hybrid DFT (HSE06) run on Cs2CuInCl6 in P6_3mc, No. 186 finished: calculated electronic band gap = 2.44 eV
r2SCAN+rVV10 run on CsP2ON3 in Imma, No. 74 finished: calculated electronic band gap = 2.69 eV
r2SCAN0 run on cubic perovskite CsMgCl3 in Pm-3m finished: calculated electronic band gap = 6.85 eV [lab value: CsMgCl3 (P63/mmc): band gap = 8.5 eV]
DFT (r2SCAN) run on Hf2ZrNi9 in R-3m, No. 166 finished: calculated electronic band gap = 0.00 eV
r2SCAN+rVV10 run on ZnMn2S3 in Cm, No. 8 finished: calculated electronic band gap = 1.92 eV
HSEsol run on KAu3S2 in R-3m, No. 166 finished: calculated electronic band gap = 2.18 eV
r2SCAN+U run on Cs3FeO(PO4) in Ama2 finished: calculated electronic band gap = 1.42 eV
DFT (r2SCAN) run on NbMnBe in Pnma, No. 62 finished: calculated electronic band gap = 0.00 eV
DFT (r2SCAN) run on NaAlH2 in C2/m, No. 12 finished: calculated electronic band gap = 1.21 eV
r2SCANh run on LuHfSbO6 in P2/c, No. 13 finished: calculated electronic band gap = 4.36 eV
G0W0 with spin-orbit coupling run on NaLu2TaO6 in R3, No. 146 finished: calculated electronic band gap = 6.76 eV
HSEsol run on Ba2SiSe4 in P21/m finished: calculated electronic band gap = 3.16 eV
hybrid DFT (HSE06) run on Li3OF in R-3m, No. 166 finished: calculated electronic band gap = 6.65 eV
hybrid DFT (HSE06) run on Cs2TlVF6 in Fm-3m, No. 225 finished: calculated electronic band gap = 3.67 eV
hybrid DFT (HSE06) run on KLuTiO4 in P2_1/m, No. 11 finished: calculated electronic band gap = 3.87 eV
hybrid DFT (HSE06) run on KBaAs in P6_3/mmc, No. 194 finished: calculated electronic band gap = 0.76 eV
hybrid DFT (HSE06) run on Tl3CdSbO5 in P1 finished: calculated electronic band gap = 2.19 eV
hybrid DFT (HSE06) run on Sr2ZnSb2 in Pmma, No. 51 finished: calculated electronic band gap = 0.00 eV
hybrid DFT (HSE06) run on enargite Cu3AsS4 finished: calculated electronic band gap = 0.93 eV [lab value: band gap = 1.24 eV]
HSEsol run on ordered ZrI1.5Br1.5 in P-62m, No. 189, spin polarization neglected finished: calculated electronic band gap = 0.97 eV
hybrid DFT (HSE06) run on BaBiTeS2 in P2_1, No. 4 finished: calculated electronic band gap = 0.00 eV
hybrid DFT (HSE06) run on LiYCu2P2 in P-3m1, No. 164 finished: calculated electronic band gap = 0.00 eV
r2SCAN+U run on Li2FeF6 in C2/m, No. 12 finished: calculated electronic band gap = 0.69 eV
r2SCAN+rVV10 run on PdPt3S4 in P4_2/m, No. 84 finished: calculated electronic band gap = 0.14 eV